Computed values

Experiment gives HfRh3 (Pm-3m) a volume of 14.96 Å³/atom (diffraction). When L12 HfRh3 is calculated with PBEsol, the mean atomic volume is 14.7 Å³/atom.
When Ca2Sc2O5 (space group Ima2) is calculated with PBE, the mean atomic volume is 13.9 Å³/atom.